DFT results

formula  space group  system  functional  remark  result  observed
Cs2AgAsBr6  Fm-3m  -  HSE06  -  theoretical VBM–CBM gap 1.5 eV  -
AlBP2  P-4m2  at 10 GPa  HSEsol  -  theoretical VBM–CBM gap 0.9 eV  -
Ba2MgWSe6  Fm-3m  -  PBEsol  -  longitudinal wave velocity of the polycrystalline aggregate 3.579 km s⁻¹; isotropic aggregate V_S 1.612 km s⁻¹; Debye temperature from elastic constants 183.0 K  -
CsKBr2  P4/mmm  -  PBEsol  -  atomic volume 42 Å^3/atom  -
cubic CdS  F-43m  -  PBEsol  -  atomic volume 25 Å^3/atom  volume 24.81 Å³/atom (diffraction)
CsInSe2  I4/mcm  -  PBEsol  -  atomic volume 32 Å^3/atom  -
Hf2TaC2N  P3m1  -  PBEsol  -  ρλ figure of merit for basal-plane transport 10.60 10⁻¹⁶ Ω m²; c-axis resistivity–mean free path product 14.25 10⁻¹⁶ Ω m²; ν_VRH 0.222; longitudinal wave velocity of the polycrystalline aggregate 6.263 km s⁻¹; isotropic aggregate V_S 3.742 km s⁻¹; Debye temperature from elastic constants 545.2 K  -
NbMoRhAl  P4mm  -  PBEsol  -  density of states within about 0.2 eV of the Fermi energy 0.821 states/eV per atom; ⟨v_F⟩ 2.841 10⁵ m/s; directionally averaged bare plasma frequency 4.212 eV; Drude plasma frequency for light polarized in the basal plane 4.591 eV; free-carrier plasma energy in the c direction 3.329 eV; orientation-averaged ρλ product 10.02 10⁻¹⁶ Ω m²  -
rock-salt SrTe  Fm-3m  +2.4% biaxial strain in the (110) plane  PBEsol  doubtful  electron effective mass 0.34 m_0  -
CsCl-type LiI  -  -  PET-OMAD-S (machine-learned potential)  -  atomic volume 28 Å^3/atom  LiI (Fm-3m): volume 27.00 Å³/atom (diffraction)
SrCa3  Pm-3m  -  PBEsol  doubtful: the average over energy may be far from the value at the Fermi level itself, and can even change the other way  density of states within about 0.4 eV of the Fermi energy 1.210 states/eV per atom  -
ZrWC  P3m1  -  PBEsol  -  orientation-averaged ρλ product 31.23 10⁻¹⁶ Ω m²; ρλ figure of merit for basal-plane transport 31.20 10⁻¹⁶ Ω m²; c-axis resistivity–mean free path product 31.29 10⁻¹⁶ Ω m²; ν_VRH 0.366; longitudinal wave velocity of the polycrystalline aggregate 5.342 km s⁻¹; isotropic aggregate V_S 2.454 km s⁻¹  -
MgZn2O3  I4/mmm  -2.25% uniaxial strain along [001], other dimensions held  HSE06  -  theoretical VBM–CBM gap 3.5 eV  MgZn2O3 (alloy, P63mc): band gap 3.99 eV (film, optical transmission)
Rb6TeSe2  Immm  -  LDA  -  bulk modulus B_0 17 GPa  -
IrCu  P4/mmm  -  PBEsol  without LO-TO splitting  maximum zone-center phonon frequency (no LO-TO splitting) 257 1/cm  -
CaZn2Sb2  P-3m1  -1.5% biaxial strain in the (0001) plane  r2SCAN  -  atomic volume 25 Å^3/atom  unstrained CaZn2Sb2 (P-3m1): volume 25.50 Å³/atom (diffraction)